Simulation summary

crystal  space group  system  method  result  lab value
TiTa3Nb2Ru6  P4mm  -  r2SCAN  elastic stiffness c33 347.2 GPa; elastic stiffness c44 79.74 GPa; polycrystalline Poisson's ratio ν (Hill average) 0.336; polycrystalline longitudinal sound velocity 5.448 km s⁻¹; S-wave velocity of the polycrystalline material 2.709 km s⁻¹; Debye temperature from elastic constants 362.2 K  -
2H-niobium disulfide  -  2H-type trigonal prismatic starting geometry  r2SCAN+D3(BJ)  elastic stiffness c33 51.95 GPa; elastic stiffness c44 6.92 GPa; energy difference ΔE with respect to the P63/mmc phase -2.36 meV per atom; polycrystalline Poisson's ratio ν (Hill average) 0.298  -
W3Ru2Ni  P4/mmm  -  HSE06  elastic stiffness c33 411.2 GPa; elastic stiffness c44 167.4 GPa; polycrystalline Poisson's ratio ν (Hill average) 0.315; polycrystalline longitudinal sound velocity 5.522 km s⁻¹; S-wave velocity of the polycrystalline material 2.872 km s⁻¹; Debye temperature from elastic constants 396.3 K  -
rhombohedral Cu6Pt  R-3  -  r2SCAN  elastic stiffness c33 292.6 GPa; elastic stiffness c44 45.81 GPa; polycrystalline Poisson's ratio ν (Hill average) 0.358; polycrystalline longitudinal sound velocity 4.705 km s⁻¹; S-wave velocity of the polycrystalline material 2.214 km s⁻¹; Debye temperature from elastic constants 323.2 K  -
tetragonal Mo5Ti2  I4/mmm  -  r2SCAN  elastic stiffness c33 332.6 GPa; elastic stiffness c44 67.57 GPa; polycrystalline Poisson's ratio ν (Hill average) 0.324; polycrystalline longitudinal sound velocity 6.103 km s⁻¹; S-wave velocity of the polycrystalline material 3.116 km s⁻¹; Debye temperature from elastic constants 415.7 K  -
SrCaSSe  R3m  -  LDA  elastic stiffness c33 96.20 GPa; elastic stiffness c44 47.83 GPa; polycrystalline Poisson's ratio ν (Hill average) 0.235; polycrystalline longitudinal sound velocity 5.251 km s⁻¹; S-wave velocity of the polycrystalline material 3.092 km s⁻¹; Debye temperature from elastic constants 347.6 K  -
D1a Ni4W  -  -  r2SCAN  elastic stiffness c33 346.2 GPa; elastic stiffness c44 157.4 GPa; polycrystalline Poisson's ratio ν (Hill average) 0.322; polycrystalline longitudinal sound velocity 5.739 km s⁻¹; S-wave velocity of the polycrystalline material 2.941 km s⁻¹; Debye temperature from elastic constants 436.3 K  -
trigonal HfSe3TaTe  P3m1  -  r2SCAN+rVV10  elastic stiffness c33 41.09 GPa; elastic stiffness c44 13.25 GPa; polycrystalline Poisson's ratio ν (Hill average) 0.214  -
tetragonal BaGe2PbRh  I4mm  -  HSE06  elastic stiffness c33 129.8 GPa; elastic stiffness c44 30.15 GPa; polycrystalline Poisson's ratio ν (Hill average) 0.291; polycrystalline longitudinal sound velocity 3.881 km s⁻¹; S-wave velocity of the polycrystalline material 2.106 km s⁻¹; Debye temperature from elastic constants 244.1 K  -
tetragonal bismuth oxytelluride  I4/mmm  -  PBEsol  elastic stiffness c33 103.6 GPa; elastic stiffness c44 32.19 GPa; polycrystalline Poisson's ratio ν (Hill average) 0.295; polycrystalline longitudinal sound velocity 3.687 km s⁻¹; S-wave velocity of the polycrystalline material 1.988 km s⁻¹; Debye temperature from elastic constants 243.9 K  -
trigonal C2CsPdRb  P3m1  -  LDA  elastic stiffness c33 261.4 GPa; elastic stiffness c44 4.55 GPa; polycrystalline Poisson's ratio ν (Hill average) 0.334  -
delafossite copper scandium oxide  R-3m  -  r2SCAN  elastic stiffness c33 395.3 GPa; elastic stiffness c44 20.89 GPa; polycrystalline Poisson's ratio ν (Hill average) 0.352; polycrystalline longitudinal sound velocity 6.857 km s⁻¹; S-wave velocity of the polycrystalline material 3.280 km s⁻¹; Debye temperature from elastic constants 470.6 K  -
CuAu-ordered In0.5Ga0.5P  -  -  r2SCAN  elastic stiffness c33 118.2 GPa; elastic stiffness c44 56.62 GPa; polycrystalline Poisson's ratio ν (Hill average) 0.262; hardness (Vickers, empirical estimate) 6.586 GPa; polycrystalline longitudinal sound velocity 5.501 km s⁻¹; S-wave velocity of the polycrystalline material 3.122 km s⁻¹  -
La4Ni6Pt2SiGe7  I-42m  -  PBEsol  elastic stiffness c33 193.2 GPa; elastic stiffness c44 74.96 GPa; polycrystalline Poisson's ratio ν (Hill average) 0.330  -
CaLaAu2Pb2  P-3m1  -  PBEsol  elastic stiffness c33 66.46 GPa; elastic stiffness c44 31.60 GPa; polycrystalline Poisson's ratio ν (Hill average) 0.280; polycrystalline longitudinal sound velocity 3.126 km s⁻¹; S-wave velocity of the polycrystalline material 1.728 km s⁻¹; Debye temperature from elastic constants 195.6 K  -
tetragonal ordered Zr0.5Ti0.5SnSe  P4mm  -  PBEsol  elastic stiffness c33 217.2 GPa; elastic stiffness c44 24.68 GPa; polycrystalline Poisson's ratio ν (Hill average) 0.308  -
Ni2CoAl3  P4/mmm  on the lattice of Pt2CoAl3  PBEsol  elastic stiffness c33 100.1 GPa; elastic stiffness c44 78.40 GPa; polycrystalline Poisson's ratio ν (Hill average) 0.245; polycrystalline longitudinal sound velocity 5.611 km s⁻¹; S-wave velocity of the polycrystalline material 3.261 km s⁻¹; Debye temperature from elastic constants 455.0 K  -
C40 vanadium disilicide  P6422  -  r2SCAN  elastic stiffness c33 476.0 GPa; elastic stiffness c44 146.3 GPa; polycrystalline Poisson's ratio ν (Hill average) 0.166; polycrystalline longitudinal sound velocity 9.249 km s⁻¹; S-wave velocity of the polycrystalline material 5.854 km s⁻¹; Debye temperature from elastic constants 826.1 K  C33 422.3 GPa (experimental value quoted from Chu et al. 1996), C44 135.7 GPa (experimental value quoted from Chu et al. 1996), Poisson's ratio 0.158 (single crystal, Hill average of measured single-crystal elastic constants), longitudinal speed of sound 8.757 km/s (ultrasonic), transverse speed of sound 5.535 km/s (ultrasonic), Debye temperature 665 K (calorimetric, low-temperature specific heat)
rhombohedral C3PZr4  R-3m  -  PBEsol  elastic stiffness c33 369.3 GPa; elastic stiffness c44 168.5 GPa; polycrystalline Poisson's ratio ν (Hill average) 0.214; polycrystalline longitudinal sound velocity 7.903 km s⁻¹; S-wave velocity of the polycrystalline material 4.768 km s⁻¹; Debye temperature from elastic constants 651.7 K  -
hexagonal B4NbSr  P6/mmm  -  PBEsol  elastic stiffness c33 355.6 GPa; elastic stiffness c44 152.6 GPa; polycrystalline Poisson's ratio ν (Hill average) 0.139; polycrystalline longitudinal sound velocity 8.547 km s⁻¹; S-wave velocity of the polycrystalline material 5.533 km s⁻¹; Debye temperature from elastic constants 813.4 K  -
trigonal Cd2MgSSe2  P-3m1  -  PBEsol  elastic stiffness c33 117.9 GPa; elastic stiffness c44 38.72 GPa; polycrystalline Poisson's ratio ν (Hill average) 0.281; polycrystalline longitudinal sound velocity 4.585 km s⁻¹; S-wave velocity of the polycrystalline material 2.530 km s⁻¹; Debye temperature from elastic constants 305.1 K  -
trigonal CMo2N4Ta3  P3m1  -  PBEsol  elastic stiffness c33 824.6 GPa; elastic stiffness c44 211.9 GPa; polycrystalline Poisson's ratio ν (Hill average) 0.234; polycrystalline longitudinal sound velocity 7.273 km s⁻¹; S-wave velocity of the polycrystalline material 4.289 km s⁻¹; Debye temperature from elastic constants 647.6 K  -
tetragonal GePtSiV  P4mm  -  PBEsol  elastic stiffness c33 271.8 GPa; elastic stiffness c44 90.37 GPa; polycrystalline Poisson's ratio ν (Hill average) 0.319; polycrystalline longitudinal sound velocity 5.137 km s⁻¹; S-wave velocity of the polycrystalline material 2.649 km s⁻¹; Debye temperature from elastic constants 364.2 K  -
hexagonal AlMg2Pd  P63/mmc  -  HISS  elastic stiffness c33 116.3 GPa; elastic stiffness c44 52.83 GPa; polycrystalline Poisson's ratio ν (Hill average) 0.268; polycrystalline longitudinal sound velocity 5.745 km s⁻¹; S-wave velocity of the polycrystalline material 3.233 km s⁻¹; Debye temperature from elastic constants 408.7 K  -
tetragonal Al3Cu4Ta  P4/mmm  -  PBEsol  elastic stiffness c33 185.1 GPa; elastic stiffness c44 118.1 GPa; polycrystalline Poisson's ratio ν (Hill average) 0.289; polycrystalline longitudinal sound velocity 5.554 km s⁻¹; S-wave velocity of the polycrystalline material 3.024 km s⁻¹; Debye temperature from elastic constants 424.8 K  -
Pt4Mg3Al  I4/mmm  -  HSE06  elastic stiffness c33 216.0 GPa; elastic stiffness c44 85.83 GPa; polycrystalline Poisson's ratio ν (Hill average) 0.272; polycrystalline longitudinal sound velocity 4.611 km s⁻¹; S-wave velocity of the polycrystalline material 2.582 km s⁻¹; Debye temperature from elastic constants 346.1 K  -
trigonal As2Sc3Se  P-3m1  -  PBEsol  elastic stiffness c33 146.2 GPa; elastic stiffness c44 74.70 GPa; polycrystalline Poisson's ratio ν (Hill average) 0.232; polycrystalline longitudinal sound velocity 5.766 km s⁻¹; S-wave velocity of the polycrystalline material 3.405 km s⁻¹; Debye temperature from elastic constants 414.6 K  -
rhombohedral Ag2AlCuSc4  R-3m  -  PBEsol  elastic stiffness c33 169.2 GPa; elastic stiffness c44 32.80 GPa; polycrystalline Poisson's ratio ν (Hill average) 0.326; polycrystalline longitudinal sound velocity 5.058 km s⁻¹; S-wave velocity of the polycrystalline material 2.571 km s⁻¹; Debye temperature from elastic constants 323.4 K  -
hexagonal Co4GaN2Zn  P-6m2  -  r2SCAN  elastic stiffness c33 387.0 GPa; elastic stiffness c44 83.87 GPa; polycrystalline Poisson's ratio ν (Hill average) 0.307; polycrystalline longitudinal sound velocity 6.272 km s⁻¹; S-wave velocity of the polycrystalline material 3.309 km s⁻¹; Debye temperature from elastic constants 510.6 K  -
rhombohedral CuLuO2  R-3m  -  PBEsol  elastic stiffness c33 320.9 GPa; elastic stiffness c44 14.65 GPa; polycrystalline Poisson's ratio ν (Hill average) 0.371  -
tetragonal Ba4LiMg3  P4/mmm  -  PBEsol  elastic stiffness c33 23.83 GPa; elastic stiffness c44 15.07 GPa; polycrystalline Poisson's ratio ν (Hill average) 0.248  -
tetragonal BeMgP4Pb2  I-4  -  PBEsol  elastic stiffness c33 96.42 GPa; elastic stiffness c44 39.84 GPa; polycrystalline Poisson's ratio ν (Hill average) 0.289; polycrystalline longitudinal sound velocity 4.443 km s⁻¹; S-wave velocity of the polycrystalline material 2.420 km s⁻¹; Debye temperature from elastic constants 281.9 K  -